Simulation summary

MgRh₅ (space group #155), under biaxial strain of +2.4% in the (0001) plane by HSE06 → density of states within about 0.2 eV of the Fermi level 0.926 states/eV per atom, energy relative to the unstrained cell 17.17 meV/atom, mean in-plane stress, positive in tension 8.404 GPa
CdSiN₂ (space group #119) by r²SCAN → density of states within about 0.2 eV of the Fermi level 0.086 states/eV per atom
Ta₃GeC (space group #63) by HSE03 → density of states within about 0.2 eV of the Fermi level 0.325 states/eV per atom
Ba₂AlSi₃ (space group #44) by MS2 → density of states within about 0.2 eV of the Fermi level 0.472 states/eV per atom
NbGe (space group #194), keeping the HfGe lattice by HSE06 → density of states within about 0.2 eV of the Fermi level 0.898 states/eV per atom, mean Fermi velocity 4.115 10⁵ m/s
Nb₅AlC₂ (space group #187) by HSE12s → density of states within about 0.2 eV of the Fermi level 0.498 states/eV per atom
NbMoS₃Se (space group #156), +1.5% strain applied along the [11-20] axis by r²SCAN+D3(BJ) → density of states within about 0.2 eV of the Fermi level 0.485 states/eV per atom, energy relative to the unstrained cell 2.234 meV/atom, uniaxial stress, positive in tension 2.445 GPa
NbAg₄ (space group #87), keeping the NbPd₄ lattice by optB86b-vdW → density of states within about 0.2 eV of the Fermi level 0.988 states/eV per atom
YbCo2 (space group Fd-3m) by SOGGA (remark: 4f moments left out) → density of states within about 0.2 eV of the Fermi level 1.468 states/eV per atom, spin polarisation near the Fermi level -56.42 %, largest spin moment on one atom 0.972 μB
molybdenum (Mo) (space group #227) by PBEsol → density of states within about 0.2 eV of the Fermi level 1.396 states/eV per atom, Drude plasma energy (mean over directions) 3.314 eV, resistivity times mean free path, ρλ (mean over directions) 8.941 10⁻¹⁶ Ω m² [measured: Mo (Im-3m): plasma energy 7.2 eV (295 K, Drude fit), product of resistivity and mean free path 6.2 10⁻¹⁶ Ω m² (film, 295 K, by Fuchs' model, Fuchs-Sondheimer fit of resistivity against thickness)]
Mg2ScSn (space group P4/mmm) by LDA → density of states within about 0.2 eV of the Fermi level 0.369 states/eV per atom, mean Fermi velocity 6.385 10⁵ m/s, shear modulus (Hill average) 47.58 GPa, Young's modulus (Hill average) 114.8 GPa, elastic constant C11 117.4 GPa, elastic constant C12 56.92 GPa
Mn2B2Si (space group Cmmm), -0.8% biaxial strain in the (001) plane by HSE06 → density of states within about 0.2 eV of the Fermi level 0.186 states/eV per atom, energy relative to the unstrained cell 2.521 meV/atom, mean in-plane stress, positive in tension -6.181 GPa
NiCu₂Pt (space group #123), keeping the NiCu₂In lattice by r²SCAN-L → density of states within about 0.2 eV of the Fermi level 1.250 states/eV per atom, mean Fermi velocity 2.692 10⁵ m/s, largest spin moment on one atom 0.022 μB
ZrTi₅Ga₂N₂ (space group #38) by r²SCAN → density of states within about 0.2 eV of the Fermi level 0.548 states/eV per atom
ZrWV4 (space group F-43m) by LDA+SOC → density of states within about 0.2 eV of the Fermi level 1.425 states/eV per atom
TaWGe2 (space group Pm) by PBEsol → density of states within about 0.2 eV of the Fermi level 0.522 states/eV per atom, mean Fermi velocity 5.023 10⁵ m/s, shear modulus (Hill average) 56.90 GPa, Young's modulus (Hill average) 155.0 GPa, Drude plasma energy (mean over directions) 5.166 eV, resistivity times mean free path, ρλ (mean over directions) 10.92 10⁻¹⁶ Ω m²
HfNbC (space group #160), keeping the TiNbC lattice by SCAN → density of states within about 0.2 eV of the Fermi level 0.600 states/eV per atom, mean Fermi velocity 4.149 10⁵ m/s
InB₃AsSb₃ (space group #156) by vdW-DF-C09 → density of states within about 0.2 eV of the Fermi level 0.265 states/eV per atom
Li₃BiSe₄ (space group #65) by LDA → density of states within about 0.2 eV of the Fermi level 0.255 states/eV per atom
PtNi₃Ge₂ (space group #99) by r²SCAN → density of states within about 0.2 eV of the Fermi level 0.222 states/eV per atom, Drude plasma energy (mean over directions) 3.283 eV, Drude plasma energy (in the basal plane) 3.452 eV, Drude plasma energy (along c) 2.918 eV, resistivity times mean free path, ρλ (mean over directions) 24.57 10⁻¹⁶ Ω m², resistivity times mean free path, ρλ (in the basal plane) 21.67 10⁻¹⁶ Ω m²
Sc2ZrZnN (space group P4/mmm) by PBEsol+SOC → density of states within about 0.2 eV of the Fermi level 0.407 states/eV per atom
Mo3Rh2Cu3 (space group Amm2) by r²SCAN → density of states within about 0.2 eV of the Fermi level 1.008 states/eV per atom
WNb₂Si₂ (space group #127) by HISS → density of states within about 0.2 eV of the Fermi level 0.391 states/eV per atom
IrGe (space group #166) by AM05 → density of states within about 0.2 eV of the Fermi level 0.476 states/eV per atom, mean Fermi velocity 6.241 10⁵ m/s
Sc₄PdAg (space group #65) by PBEsol → density of states within about 0.2 eV of the Fermi level 1.726 states/eV per atom, shear modulus (Hill average) 25.15 GPa, Young's modulus (Hill average) 67.81 GPa, Poisson's ratio (Hill average) 0.348, longitudinal speed of sound in a polycrystal 4.496 km/s, transverse speed of sound in a polycrystal 2.170 km/s
B2 PdAl (space group Pm-3m) by LDA → density of states within about 0.2 eV of the Fermi level 0.311 states/eV per atom, mean Fermi velocity 10.54 10⁵ m/s
CuCoPd₂As₂ (space group #115) by AM05 → density of states within about 0.2 eV of the Fermi level 0.756 states/eV per atom, spin polarisation near the Fermi level 10.83 %, largest spin moment on one atom 0.446 μB
TaHfWMo (space group #99) by PBEsol → density of states within about 0.2 eV of the Fermi level 1.154 states/eV per atom, mean Fermi velocity 4.900 10⁵ m/s, shear modulus (Hill average) 52.02 GPa, Young's modulus (Hill average) 144.0 GPa, elastic constant C11 289.2 GPa, elastic constant C12 183.7 GPa
CaIrRuSn₂ (space group #119) by HISS+SOC → density of states within about 0.2 eV of the Fermi level 0.365 states/eV per atom
MoPt₂Au (space group #123) by HSE12s → density of states within about 0.2 eV of the Fermi level 0.457 states/eV per atom, mean Fermi velocity 6.051 10⁵ m/s, shear modulus (Hill average) 81.17 GPa, Young's modulus (Hill average) 217.9 GPa, elastic constant C11 374.7 GPa, elastic constant C12 135.5 GPa
Nb₂W₃Co₄ (space group #164) by r²SCAN → density of states within about 0.2 eV of the Fermi level 0.626 states/eV per atom, spin polarisation near the Fermi level 2.93 %, largest spin moment on one atom 1.813 μB
BaY3Pd (space group Pm-3m) by mBEEF (remark: doubtful) → density of states within about 0.2 eV of the Fermi level 1.397 states/eV per atom